When the (0001) face of rhombohedral Sc2O3 [R-3c, #167] (9.4 Å film) is calculated with PBEsol, the surface energy σ is 1.32 J m-2.
We ran PBE on a neutral Nb-on-Ta antisite (3-fold site) in Ta2NbN3 [P-6] (36-atom cell, from the pure elements) and found that its E_form is -0.03 eV.
We ran r2SCAN on the (11-20) face of hexagonal NbC [P63/mmc, #194] (4.7 Å film) and found that its computed Eg is 0.00 eV. When bulk NbC (Fm-3m) is measured, the band gap is 0 eV (a metal, no gap).
We ran revPBE on trigonal Li2MnO2 [P-3m1, #164] and found that its maximum site-projected spin moment is 4.342 μB.
When orthorhombic HfO2 [Pbca, #61] is calculated with PBE, the lattice constant a is 5.553 Å, the b-axis length is 9.875 Å and the lattice parameter c is 5.773 Å. In the lab, it shows a = 5.06, b = 10.017, c = 5.228 Å (diffraction, on the paper's own axes).
We ran PBE on the N_i^{0} defect in monoclinic ScIn2AlN4 [C2/m, #12] (32-atom cell) and found that its total spin moment ms of the cell is 1 μB and its maximum site-projected spin moment is 0.311 μB.
We ran PET-OMat-S (machine-learned potential) on cubic YAg4In [F-43m, #216] and found that its V/N is 20.6 Å3/atom.
We ran r2SCAN on a neutral P vacancy (site 4 of 4) in Hf3Si3P8 [C2] (28-atom cell, from the pure elements) and found that its E_form is 1.26 eV.
We ran PBE+D3(BJ) on trigonal Hf8S11ClSe4 [P3m1, #156] (remark: doubtful) and found that its maximum site-projected spin moment is 0.029 μB.
We ran HSE06@PBE on the (010) surface of BaGa2As2 [P21/c] (4.9 Å film) and found that its valence band maximum below the vacuum level is 3.70 eV.
When the (010) face of monoclinic MgV2O6 [C2/m, #12] (3.5 Å film) is calculated with PBE+U, the EA is 4.48 eV.
We ran PBE on the (11-20) face of wurtzite GaAs (10.1 Å film) and found that its surface energy σ is 0.48 J m-2. Experiment gives GaAs (zinc-blende, F-43m) a surface energy of 0.86 J/m² ((110) face).
When the As_Sb defect in A7 Sb (1 in 32) is calculated with r2SCAN (remark: doubtful), the near-Fermi-level density of states (DOS, window half-width ≈ 0.4 eV) is 0.141 states/eV per atom.
When cubic ordered Si0.75Ge0.25C [P-43m, #215] is calculated with MACE-MPA-0+D3(BJ) (machine-learned potential), the shear sound speed (polycrystalline) is 6.101 km s⁻¹ and the Debye temperature from elastic constants is 911.0 K.
When the V_Ti^{0} defect in cubic SrTiO3 (40-atom cell) is calculated with PBE (remark: doubtful: the moment doesn't fit the electron count, so bands are partly filled on this k-mesh), the total spin moment ms of the cell is 3.331 μB and the maximum site-projected spin moment is 0.453 μB.
When the (001) surface of Mn2IrPt [C2/m] (4.3 Å film) is calculated with revPBE (remark: not the ground state), the near-Fermi-level density of states (DOS, window half-width ≈ 0.2 eV) is 1.121 states/eV per atom, the spin polarization around the Fermi energy is 34.42 % and the maximum site-projected spin moment is 3.527 μB.
When the Al_Si defect in tetragonal Hf2SnSiO8 [I-4m2, #119] (1 in 4) is calculated with PBEsol, the lattice constant a is 6.657 Å, the lattice parameter c is 6.458 Å, the ⟨dNN⟩ (dopant site, 4-fold coordination) is 1.750 Å and the relative change in mean atomic volume is 0.814 %.
We ran PBEsol on Tl3VSe3S [R3m] (remark: doubtful) and found that its CBM effective mass is 1.35 m₀.
When 1T-SnSSe is calculated with PBE+D3(BJ), the V/N is 24.0 Å3/atom.
We ran RPBE on the (110) surface of zircon-type ScPO4 [I41/amd] (9.3 Å film) (remark: doubtful: it includes the strain energy of another functional's geometry) and found that its surface energy σ is 0.61 J m-2.
We ran PBEsol on Ti2CrN3 [P-3m1] and found that its V/N is 9.0 Å3/atom.
We ran GFN1-xTB (tight binding) on the V_Si^{0} defect (site 11 of 11) in monoclinic SnSi11 [Cm, #8] (36-atom cell) and found that its computed HOMO-LUMO energy gap ΔEHL is 0.000 eV.
When the (001) surface of K4NaCl5 [I4/m] (6.1 Å film) is calculated with HSE06@PBE, the computed Eg^dir is 6.206 eV.
When the (11-20) face of trigonal HgZnBiBr [P3m1, #156] (4.7 Å film) is calculated with PBE, the EA is 3.77 eV.